Computed values

According to MACE-MPA-0 (machine-learned potential), Sr2ZrNbO6 in No. 123 has a volume of 14.2 Å³ per atom.
When PdP2 (C2/c) is measured, the density is 5.631 g/cm³ (monoclinic, single crystal, X-ray density, single-crystal X-ray diffraction). According to DFT-PBEsol, PdP2 (palladium diphosphide) in No. 15 has a density of 5.679 g/cm³, a mean distance to the nearest neighbour of 2.251 Å, a lattice constant a of 6.778 Å, a lattice constant b of 5.848 Å, a lattice constant c of 5.860 Å and a β of the conventional cell of 122.0 °.
Experiment gives unstrained Li2CO3 (C2/c) an optical gap of 7.5 eV (roughly, between 7.1 and 7.6 eV by the onset's assumed shape, at 295 K, by reflection electron energy loss spectroscopy). At the GLLB-SC level, zabuyelite (lithium carbonate) (-0.75% (100) biaxial strain) shows a calculated smallest direct gap of 8.724 eV.
According to DFT (LDA), ordered Sn0.2Ge0.8S0.2Te0.8 in No. 160 has a mean electron effective mass of 0.26 electron masses.
At the DFT-PBEsol level, K5NaSe3 in P-62m (at 6 GPa) shows a calculated smallest direct gap of 1.023 eV.
At the DFT-HSE06 level, Al3PAsSb in No. 156 (with the lattice vectors of Ga3PAsSb) shows a calculated band gap of 1.10 eV.
At the PET-OMat-S (machine-learned potential) level, ordered NiSi0.25Ge0.75 in No. 31 (uniaxial strain ∥ [001]: +2%) shows a volume of 13.3 Å³ per atom.
At the GW (G₀W₀@PBE) level, Li2BiNbO6 in No. 148 (+1% (0001) biaxial strain) shows a calculated smallest direct gap of 2.428 eV.
According to rev-vdW-DF2, PbS in F-43m has an energy relative to the rocksalt structure of 275.1 meV/atom.
At the DFT-PBE level, LaSc3N4 in No. 65 shows a volume of 13.3 Å³ per atom.
At the DFT-PBEsol level, Cs2AgSbCl6 double perovskite in Fm-3m shows a static dielectric constant of 12.7.
At the DFT-r2SCAN level, CoCuAl in No. 216 shows a net magnetic moment of 0.49 μB per atom.
According to PET-OMat-S (machine-learned potential), W3Ag in No. 10 has a bulk modulus of 228 GPa.
According to MACE-MPA-0 (machine-learned potential), FeIr6Pd in No. 123 has an elastic constant C44 of 192.6 GPa.
According to DFT-PBE, W5MoN6 in No. 187 (+0.5% (0001) biaxial strain) has a strain normal to the (0001) plane of -0.343 %.
At the DFT-PBE level, RuCo2NiSi8 in No. 8 (uniaxial strain ∥ [001]: +2%) shows a density of states within about 0.4 eV of the Fermi level of 0.358 states/eV per atom.
At the PET-MAD-S 1.6 (machine-learned potential) level, YGaAlN3 in No. 4 shows an energy relative to the Cm order with 57% unlike pairs of -2.188 meV/atom.
According to SCAN, TiSnS4 in P3m1 (-1% biaxial strain in the (0001) plane) has a calculated band gap of 0.58 eV.
At the PBEsol0 level, SnF2 (stannous fluoride) in No. 92 (+1% (110) biaxial strain) shows a calculated smallest direct gap of 5.559 eV.
According to PET-MAD-S 1.6 (machine-learned potential), SrMgSe2 in R-3m (-1.5% biaxial strain in the (0001) plane) has an energy relative to the unstrained cell of 3.829 meV/atom and a mean in-plane stress, positive in tension of -1.658 GPa.
According to PET-OMat-S (machine-learned potential), Hf2RhGa in No. 47 has a volume of 17.9 Å³ per atom.
At the DFT-PBEsol level, Li8SnO6 (octalithium stannate) in No. 148 shows a mean electron effective mass of 0.57 electron masses.
At the DFT-r2SCAN level, a sheet of ordered W0.5Mo0.5Te2 shows an electron affinity of 3.65 eV.
At the DFT-r2SCAN level, ordered MnS0.5Se0.5 in No. 187 (under 10 GPa pressure) shows a net magnetic moment of 0.00 μB per atom.